Simulation summary

tetragonal BaCaMoWO8 in No. 82 was studied in r²SCAN, where its conduction-band effective mass equals 2.48 m_0. TiH in P42/mmc (at 10 GPa) was studied in GGA-PBE, where its DOS near E_F (about ±0.2 eV) equals 0.536 states/eV per atom and its average Fermi velocity equals 2.513 10⁵ m/s. orthorhombic La2InPbSi2 in No. 44 was studied in MACE-MPA-0 (machine-learned potential), where its atomic volume equals 27.3 Å³/atom. Within GGA-PBEsol, SrRuO3 in Imma (-1.5% biaxial strain in the (001) plane) is found to have an atomic volume of 11.7 Å³/atom. Experiment gives unstrained SrRuO3 (Pnma) a volume of 12.08 Å³/atom (diffraction). trigonal TaWCrC in No. 164 (-2.4% uniaxial strain along [0001]) was studied in DFT-LDA, where its atomic volume equals 12.4 Å³/atom. Within AM05, hexagonal SiGe in No. 194 is found to have an atomic volume of 17.5 Å³/atom. Within GGA-PBEsol, rhombohedral Mg4Zn3O7 in No. 160 is found to have an atomic volume of 9.5 Å³/atom. hexagonal AgCu2Sn in No. 187 (+0.8% biaxial strain in the (0001) plane) was studied in rSCAN, where its calculated E_gap equals 0.00 eV. cubic LaFeO3 in No. 221 was studied in GGA-PBEsol, where its magnetization M equals 0.55 μ_B/atom. As measured, LaFeO3 (orthorhombic perovskite, Pnma) has a saturation moment per atom of 0.0088 μB (single crystal, in a saturating field, weak ferromagnetic moment of canted antiferromagnet). Within GGA-PBE, NaLaTi2S6 in Amm2 (remark: doubtful: the gap is so narrow that the bands may be inverted) is found to have a hole conductivity effective mass (directional harmonic mean) of 0.599 m_0. cubic CdSn3Te4 in No. 215 (on the lattice of CdZn3Te4) was studied in GGA-PBEsol, where its DOS near E_F (about ±0.2 eV) equals 0.447 states/eV per atom. Within LDA+U, orthorhombic Nb3VO8 in No. 65 (-3% uniaxial strain along [010]) (remark: not the ground state) is found to have a DOS near E_F (about ±0.4 eV) of 0.457 states/eV per atom, a near-E_F spin polarization of 10.62 % and a largest local magnetic moment (spin contribution) of 2.152 Bohr magnetons. Within GGA-PBE, LuTaO4 in P1 is found to have a conduction-band effective mass of 1.99 m_0. orthorhombic KScHf2O6 in No. 38 was studied in GGA-PBEsol (remark: doubtful: it includes the strain energy of another functional's geometry), where its enthalpy of formation equals -3.13 eV atom⁻¹. tetragonal NaBiTi2O6 in No. 99 was studied in GGA-PBEsol (remark: doubtful: it relaxed to a cell whose proportions differ from the given one's by over 8%), where its atomic volume equals 12.2 Å³/atom. rhombohedral Rb2MnNiF6 in No. 160 was studied in PBE+U, where its largest local magnetic moment (spin contribution) equals 4.660 Bohr magnetons.